First-principles data

We ran MACE-MPA-0 (machine-learned potential) on monoclinic La<sub>6</sub>As<sub>2</sub>PSb<sub>3</sub> (C2/m) (remark: without LO-TO splitting) and found that its ω<sub>max</sub>(Γ) is 190 cm-1.
When monoclinic ZnHg<sub>3</sub>S<sub>2</sub>Se<sub>2</sub> (C2) is calculated with r²SCAN, the average distance from Hg to its 4 nearest neighbors is 2.620 Å and the average distance from Zn to its 4 nearest neighbors is 2.401 Å.
We ran rSCAN on tetragonal Al<sub>3</sub>BN<sub>2</sub>P<sub>2</sub> (P-4m2) (remark: doubtful: it includes the strain energy of another functional's geometry) and found that its formation enthalpy is -0.89 eV atom⁻¹.
We ran SevenNet-0 (machine-learned potential) on tetragonal Mn<sub>2</sub>FeAl<sub>3</sub> (P4/mmm) and found that its softest optical mode frequency at q = 0 (negative if unstable) is 127.3 cm-1.
When orthorhombic ZrTiNbN<sub>3</sub> (Imm2) is calculated with TM, the formation enthalpy is -1.59 eV atom⁻¹.
When tetragonal Y<sub>3</sub>ZnIn<sub>2</sub> (P4/mmm) is calculated with LDA, the calculated energy band gap is 0.00 eV.
We ran PBEsol on rhombohedral Lu<sub>2</sub>TeS (R3m) and found that its softest optical mode frequency at q = 0 (negative if unstable) is 104.9 cm-1.
We ran LDA on B2 iron monosilicide and found that its average v<sub>F</sub> is 1.673 10⁵ m/s, its G<sub>Hill</sub> is 130.6 GPa, its polycrystalline Young's modulus (Hill) is 338.1 GPa, its elastic stiffness c11 is 485.2 GPa, its elastic stiffness c12 is 168.2 GPa and its elastic stiffness c44 is 114.8 GPa. Experimentally, FeSi (P213) has a shear modulus of 116.5 GPa (ultrasonic interferometry with synchrotron X-rays) and a Young's modulus of 310 GPa.
We ran PBEsol on PdCu4Sn (F-43m) (remark: without LO-TO splitting) and found that its ω<sub>max</sub>(Γ) is 341 cm-1.
When LaWN3 (Pmc21) is calculated with r²SCAN, the hole conductivity effective mass (directional harmonic mean) is 0.782 m_e.
When Pt8B3C (P4/mmm) is calculated with LDA (remark: doubtful: it includes the strain energy of another functional's geometry), the formation enthalpy is 0.19 eV atom⁻¹.
We ran rVV10 on tetragonal zinc molybdate (I4<sub>1</sub>/a) (remark: without LO-TO splitting) and found that its ω<sub>max</sub>(Γ) is 827 cm-1. In experiments on ZnMoO4 (P2/c), the highest zone-centre phonon is 878 cm⁻¹ (powder, FT-Raman).
We ran HSE06 on orthorhombic Ba<sub>4</sub>ZnCd<sub>3</sub>Sn<sub>4</sub> (Imm2) and found that its formation enthalpy is -0.62 eV atom⁻¹.
When monoclinic Rb<sub>4</sub>H<sub>4</sub>TeS<sub>3</sub> (Cm) is calculated with PBEsol, the total (electronic + ionic) dielectric constant is 8.6.
When CsRbOsO4 (I-4) is calculated with r²SCAN, the lattice parameter a is 6.706 Å, the c lattice constant is 8.366 Å, the density ρ is 4.171 g/cm³ and the average distance from each atom to its closest neighbor is 2.101 Å.
We ran HSE06 on tetragonal LaPt<sub>2</sub>Al<sub>2</sub> (P4/mmm) and found that its softest optical mode frequency at q = 0 (negative if unstable) is 93.34 cm-1.
We ran r²SCAN on orthorhombic CaLaSi<sub>2</sub> (Pmc2<sub>1</sub>) and found that its electron-phonon coupling parameter is 0.604 and its conduction-electron mean free path at 300 K is 2.563 nm.
We ran rSCAN on Ti (P6/mmm) (-1.2% uniaxial strain along [1-100]) and found that its average v<sub>F</sub> is 2.291 10⁵ m/s.
When tetragonal barium peroxide (I4/mmm) (-1.5% uniaxial strain along [110]) is calculated with SCAN0, the calculated energy band gap is 4.84 eV.
We ran HSE06 on orthorhombic Be<sub>2</sub>C<sub>3</sub> (Pnnm) and found that its calculated energy band gap is 1.83 eV.
When Rb2CuAuC4 (Pmmm) is calculated with r²SCAN, the average volume per atom is 25.8 Å^3/atom.
We ran GAM on tetragonal Mg<sub>2</sub>GeSiN<sub>4</sub> (I-4) and found that its calculated minimum vertical band gap is 3.603 eV.
When orthorhombic Sc<sub>2</sub>AuAl<sub>3</sub> (Pmm2) is calculated with PBEsol (remark: without LO-TO splitting), the ω<sub>max</sub>(Γ) is 384 cm-1.
We ran r²SCAN on cubic Rb<sub>2</sub>LiMoF<sub>6</sub> (Fm-3m) (on the lattice of K2LiMoF6) and found that its largest local magnetic moment (spin contribution) is 1.949 μB.